{"formula": "Sb4Se3", "sg": "R-3m", "xc": "r²SCAN+D3(BJ)", "volume [Å³ per atom]": 28}
{"formula": "Mg2SrAs2", "sg": "I4/mmm", "xc": "PBEsol", "energy of formation [eV per atom]": -0.8}
{"formula": "Mg4Ga2AsPN8", "sg": "Pm", "xc": "PBEsol", "mean electronic relative permittivity": 4.918, "long-wavelength refractive index (mean over directions)": 2.217}
{"formula": "HfTi", "sg": "P4/mmm", "xc": "PBEsol", "density [g/cm³]": 9.933, "mean distance to the nearest neighbour [Å]": 2.920, "lattice constant a [Å]": 3.520, "lattice constant c [Å]": 3.054, "mean distance from the Hf site to its 8 nearest neighbours [Å]": 2.920}
{"formula": "TaSbV2O10", "sg": "Amm2", "xc": "PBEsol", "volume [Å³ per atom]": 15}
{"formula": "LiRbO", "sg": "P4/nmm", "case": "on the lattice of KLiO", "xc": "B3PW91", "calculated smallest direct gap [eV]": 5.076}
{"formula": "FeAlSr6O2", "sg": "Fm-3m", "case": "-1.5% uniaxial strain along [111]", "xc": "WC", "net moment [μB per atom]": 0.2}
{"formula": "Ag2HgSiS3Te", "sg": "Cm", "xc": "DD-RSH-CAM", "calculated smallest direct gap [eV]": 1.607}
{"formula": "AlCd2LiSe4", "sg": "I-42m", "xc": "r2SCAN", "mean electron mass [electron masses]": 0.18}
{"formula": "InLiNa2Br2Cl4", "sg": "P1", "xc": "r2SCAN", "mean electronic relative permittivity": 2.728, "long-wavelength refractive index (mean over directions)": 1.652}
{"formula": "Mo2N", "sg": "R-3m", "case": "at 8 GPa", "measured": "Mo2N (phase not stated) at ambient pressure: band gap 0 eV (a metal, no gap)", "xc": "HISS", "calculated band gap [eV]": 0.0}
{"formula": "GaYH6", "sg": "R-3m", "xc": "RPA@r²SCAN", "energy of formation [eV per atom]": 0.0}
{"formula": "Y2IrIn", "sg": "P4/mmm", "xc": "BLYP", "density of states within about 0.2 eV of the Fermi level [states/eV per atom]": 0.605}
{"formula": "VAlGaInAs4", "sg": "Pm", "xc": "optB86b-vdW", "volume [Å³ per atom]": 25}
{"formula": "GaLaTe2", "sg": "Pmc21", "xc": "LMBJ", "remark": "doubtful", "mean electron mass [electron masses]": 1.20}
{"formula": "BaSrZr2O6", "sg": "I-42m", "xc": "r²SCAN+D3(BJ)-ATM", "remark": "doubtful: the cell and its end members may not have kept one structure", "energy of mixing from BaZrO3 and SrZrO3 in the I4/mcm structure [meV/atom]": 8.510}
{"formula": "AcLaLi4KCsAs4", "sg": "Cm", "xc": "r2SCAN", "longitudinal speed of sound in a polycrystal [km/s]": 3.732, "transverse speed of sound in a polycrystal [km/s]": 2.277, "elastic Debye temperature [K]": 249.4}
{"formula": "LaAgIn2", "sg": "R3m", "xc": "HSE06", "energy of formation [eV per atom]": -0.4}
{"formula": "AlIn2Sc", "sg": "P4/mmm", "case": "on the lattice of YIn2Al", "xc": "HSE12s", "remark": "doubtful", "mean Fermi velocity [10⁵ m/s]": 4.786}
{"formula": "Nb2TiPtS8", "sg": "P3m1", "case": "-1.2% biaxial strain in the (0001) plane", "xc": "r²SCAN+D3(BJ)", "strain normal to the (0001) plane [%]": 0.811}
{"formula": "AlGa3InAs5", "sg": "R3m", "xc": "r²SCAN+D3(BJ)", "hole mass (harmonic mean over directions) [m_e]": 0.165}
{"formula": "MgBaOS", "sg": "P63mc", "xc": "PBEsol", "lowest optical phonon at the zone centre (negative if imaginary) [cm⁻¹]": 52.11, "mean electronic relative permittivity": 4.172, "long-wavelength refractive index (mean over directions)": 2.043, "birefringence (extraordinary less ordinary index)": -0.097}
{"formula": "MgO2", "sg": "Pa-3", "measured": "MgO2 (Pa-3): optical gap 4.41 eV (nanostructure, UV-Vis absorption)", "xc": "PBEsol+D3(BJ)", "calculated band gap [eV]": 4.0}
{"formula": "MoRe2S4Se2", "sg": "P-6m2", "xc": "LDA", "density of states within about 0.2 eV of the Fermi level [states/eV per atom]": 0.629, "largest spin moment on one atom [μB]": 0.000}